First-principles data

Formula	Symmetry	Case	experimental value	Theory	Remark	Result
niobium-germanium	Pm-3m, no. 221	-	-	DFT-LDA	doubtful	mean magnitude of the group velocity on the Fermi surface 3.452 10⁵ m/s
hafnium mononitride	P63/mmc, no. 194	-	-	revPBE	doubtful	mean magnitude of the group velocity on the Fermi surface 4.939 10⁵ m/s
CuGaOTe	R3m, no. 160	at 2 GPa	-	AM05	doubtful	mean magnitude of the group velocity on the Fermi surface 5.888 10⁵ m/s
rock-salt cerium monoxide	-	-	-	PBE+SOC	-	mean magnitude of the group velocity on the Fermi surface 1.585 10⁵ m/s
nickel dichloride	Fm-3m, no. 225	-	NiCl2 (R-3m): ordered moment 2.11 μB (for Ni)	rev-vdW-DF2	-	mean magnitude of the group velocity on the Fermi surface 1.673 10⁵ m/s; maximum atom-resolved spin moment 1.367 μB; E − E(R-3m) 546.0 meV/atom
dhcp palladium	P63/mmc, no. 194	+3% biaxial strain in the (0001) plane	-	DFT (r2SCAN)	doubtful	mean magnitude of the group velocity on the Fermi surface 2.123 10⁵ m/s
VNiCu	Imm2	-3% uniaxial strain along [001]	-	DFT (r2SCAN)	-	mean magnitude of the group velocity on the Fermi surface 4.062 10⁵ m/s
TiTaAl2	P4/mmm, no. 123	-	-	PW91	doubtful	mean magnitude of the group velocity on the Fermi surface 3.956 10⁵ m/s
Fe2PBr	R-3m, no. 166	-	-	revTPSS	-	mean magnitude of the group velocity on the Fermi surface 1.681 10⁵ m/s; maximum atom-resolved spin moment 1.006 μB
AgGaSn	I4mm, no. 107	-	-	PBE+D3(BJ)	doubtful	mean magnitude of the group velocity on the Fermi surface 10.79 10⁵ m/s
CoCu3	Pmm2, no. 25	-	-	vdW-DF	doubtful	mean magnitude of the group velocity on the Fermi surface 2.941 10⁵ m/s
Ag2CuSn	P3m1, no. 156	at 2.5 GPa	-	DFT (PBEsol)	doubtful	mean magnitude of the group velocity on the Fermi surface 9.324 10⁵ m/s
CoAg3	Pmm2, no. 25	-1.5% uniaxial strain along [100]	-	DFT (PBEsol)	doubtful	mean magnitude of the group velocity on the Fermi surface 2.713 10⁵ m/s
TiCu	P4/mmm	-	-	DFT-LDA	-	mean magnitude of the group velocity on the Fermi surface 2.056 10⁵ m/s; maximum atom-resolved spin moment 0.245 μB
Cd2SbCl	R3m, no. 160	-	-	PBE+D3(BJ)	doubtful	mean magnitude of the group velocity on the Fermi surface 3.593 10⁵ m/s
Eu2SeTe	R-3m, no. 166	+1.6% biaxial strain in the (0001) plane, other dimensions held	-	DFT (PBE)	-	mean magnitude of the group velocity on the Fermi surface 1.353 10⁵ m/s; maximum atom-resolved spin moment 6.617 μB; E_strained − E_unstrained 3.528 meV/atom; average in-plane stress (tensile positive) 1.343 GPa
zirconium mononitride	P63/mmc, no. 194	-	-	DFT (PBE)	doubtful	mean magnitude of the group velocity on the Fermi surface 4.580 10⁵ m/s
GaAlNBi	Pmm2, no. 25	-	-	DFT-LDA	-	mean magnitude of the group velocity on the Fermi surface 6.936 10⁵ m/s
TiIn2	I4/mmm, no. 139	-	-	DFT-LDA	-	mean magnitude of the group velocity on the Fermi surface 3.780 10⁵ m/s
fcc copper	-	-	-	AM05	doubtful	mean magnitude of the group velocity on the Fermi surface 10.81 10⁵ m/s
YPb3	Pm-3m, no. 221	-	-	PW91	doubtful	mean magnitude of the group velocity on the Fermi surface 6.228 10⁵ m/s
CoAgCu2	P4/mmm, no. 123	at 2.5 GPa	-	r2SCAN+rVV10	doubtful	mean magnitude of the group velocity on the Fermi surface 4.786 10⁵ m/s
SrSiP2	P3m1, no. 156	-	-	rVV10	-	mean magnitude of the group velocity on the Fermi surface 1.948 10⁵ m/s
beta-nickel hydride	-	-	-	DFT (r2SCAN)	-	mean magnitude of the group velocity on the Fermi surface 4.474 10⁵ m/s
B1 cadmium selenide	-	+2.4% uniaxial strain along [111]	-	DFT (PBE)	-	mean magnitude of the group velocity on the Fermi surface 4.161 10⁵ m/s; E_strained − E_unstrained 2.475 meV/atom; uniaxial stress (+ tensile, − compressive) 1.564 GPa
TlPb2	P6/mmm, no. 191	-	-	DFT-LDA	doubtful	mean magnitude of the group velocity on the Fermi surface 9.452 10⁵ m/s
B2 FeCo	Pm-3m	-	ordered moment 2.9 μB (for Fe)	DFT (PBE)	-	mean magnitude of the group velocity on the Fermi surface 3.431 10⁵ m/s; spin polarisation of the electronic states near the Fermi level -61.63 %; maximum atom-resolved spin moment 2.769 μB
Fe3Al	Fm-3m	at 5 GPa	Fe3Al (D03, Fm-3m) at ambient pressure: ordered moment 1.46 μB (for Fe, Fe1 site)	DFT (PBEsol)	-	mean magnitude of the group velocity on the Fermi surface 2.301 10⁵ m/s; maximum atom-resolved spin moment 2.260 μB
EuSrSeTe	R3m, no. 160	-4.5% uniaxial strain along [0001], other dimensions held	-	DFT (PBE)	-	mean magnitude of the group velocity on the Fermi surface 1.300 10⁵ m/s; maximum atom-resolved spin moment 6.598 μB; E_strained − E_unstrained 14.21 meV/atom; uniaxial stress (+ tensile, − compressive) -2.943 GPa
NbVN2	P3m1	+1% uniaxial strain along [1-100]	-	DFT (PBE)	-	mean magnitude of the group velocity on the Fermi surface 2.603 10⁵ m/s; E_strained − E_unstrained 0.371 meV/atom; uniaxial stress (+ tensile, − compressive) 1.169 GPa
AgAl	P63/mmc, no. 194	on the lattice of CoAl	-	DFT (PBEsol)	doubtful	mean magnitude of the group velocity on the Fermi surface 7.965 10⁵ m/s
SrPb3	Pm-3m	+3% biaxial strain in the (111) plane	-	DFT (PBEsol)	doubtful	mean magnitude of the group velocity on the Fermi surface 5.194 10⁵ m/s